Simulation summary

r²SCAN+rVV10 gives cubic AsRhTe in P2<sub>1</sub>3, #198 an average effective mass of the heavier carrier of 1.42 m_e.
r²SCAN+rVV10 gives Na2SiTe4 in P-1 a heat of formation of -0.52 eV per atom.
r2SCAN predicts that rhombohedral GaInO<sub>4</sub>Zn in R3m, #160 has a net spin moment of 0.00 μB/atom.
r²SCAN+rVV10, from the Fermi surface predicts that orthorhombic Hf<sub>3</sub>ReRu<sub>2</sub>Si<sub>3</sub> in Amm2, #38 has a ⟨ħω_p⟩ of 3.33 eV.
r2SCAN predicts that TiNi3-type ThPd3 in P63/mmc has a calculated energy gap of 0.00 eV.
r²SCAN+rVV10 gives triclinic Ga<sub>2</sub>PbS<sub>6</sub>Si in P1, #1 a static k value of 19.6.
r2SCAN gives KAg4GaSe4 in P-42m a calculated energy gap of 1.38 eV.
PBE, from the Fermi surface predicts that KZrS2 in P63/mmc has a ⟨ħω_p⟩ of 1.78 eV.
HSE06 predicts that tetragonal LuNaO<sub>8</sub>W<sub>2</sub> in I-4, #82 has a calculated energy gap of 5.26 eV.
r2SCAN gives trigonal Al<sub>3</sub>Ge<sub>4</sub>Mg<sub>2</sub> in P-3m1, #164 a ρ of 4.07 g/cm³, an E<sub>compound</sub> − E<sub>competing</sub> phases of 258 meV atom⁻¹, an energy of cohesion of 3.18 eV per atom and a Fermi-level density of states of 0.32 per eV per atom.
r2SCAN gives tetragonal InPb in I4<sub>1</sub>/amd, #141 a net spin moment of 0.00 μB/atom.
r2SCAN predicts that orthorhombic TlHCO<sub>2</sub> in Cmcm, #63 has an ion-clamped dielectric constant of 3.33, a frequency of the lowest Γ-point optical mode of -50 cm-1 and a highest zone-centre vibrational frequency including the LO shift of 2901 cm-1.
r²SCAN+rVV10 gives K2Si2O5 in P63 a ρ of 2.38 g/cm³ and an energy of cohesion of 5.61 eV per atom. As measured, K2Si2O5 (phase not stated) has a density of 2.456 g/cm³ (298 K).
r²SCAN+rVV10 gives sinoite (N<sub>2</sub>OSi<sub>2</sub>) a heat of formation of -1.87 eV per atom. In experiments on it, the formation enthalpy is -925 kJ/mol (sinoite, 298.15 K).
r2SCAN gives orthorhombic Cl<sub>3</sub>CsPb in Pnma, #62 a cell volume per atom of 35.6 A^3/atom. In experiments on Cl3CsPb (Pm-3m), the volume is 35.22 Å³/atom (diffraction).
derived from a calculation of effective masses (r²SCAN on HSE06+D3's structure, without spin-orbit coupling) predicts that trigonal GeI<sub>4</sub>MgSb<sub>2</sub> in P3m1, #156 has a r2SCAN hole effective mass averaged in the layer plane of 1.00 m_e.